First-principles data

AlY [Cmcm] by r²SCAN => volume 25 Å³ per atom
TiAlScMgO6 [R3] by r²SCAN => volume 10 Å³ per atom
Li2Se2 [P6_3/mmc] by r2SCAN+D4 => volume 19 Å³ per atom
SiP [Cm] by r²SCAN => volume 22 Å³ per atom [experiment: SiP (Cmc21): volume = 20.64 Å³/atom (293 K, diffraction)]